Formula & Symmetry & System & Method & Remark & Highest zone-center phonon frequency [cm⁻¹] & measured \\
\hline
SiP & C2/m, no. 12 & +3% uniaxial strain parallel to [010] & PET-MAD-S 1.6+D3(BJ) (machine-learned potential) & without LO-TO splitting & 521 & unstrained SiP (Cmc21): highest zone-centre phonon = 554 cm⁻¹ (polarised Raman) \\
Er₂BiS₂ & I4/mmm, no. 139 & - & SevenNet-l3i5 (machine-learned potential) & doubtful: it relaxed to a cell whose proportions differ from the given one's by over 8%; without LO-TO splitting & 308 & - \\
BaYAgSe₃ & Cmcm, no. 63 & - & r2SCAN & without LO-TO splitting & 192 & - \\
Cu₂HgPbSe₂Te₂ & Fmm2, no. 42 & - & PBEsol & without LO-TO splitting & 186 & - \\
CsLaTe₂ & R3̄m, no. 166 & - & PBEsol & without LO-TO splitting & 140 & - \\
Sn₃S₄Se₂ & C2/m, no. 12 & -4.5% strain along the [010] axis, no transverse cell relaxation & PET-MAD-S 1.6+D3(BJ) (machine-learned potential) & without LO-TO splitting & 347 & - \\
Ni₃PtAl₄ & Pmmm, no. 47 & - & PBEsol & without LO-TO splitting & 360 & - \\
ThSiSe & I4/mmm, no. 139 & +3% shear, axes [110] and [001] & PBEsol & without LO-TO splitting & 307 & - \\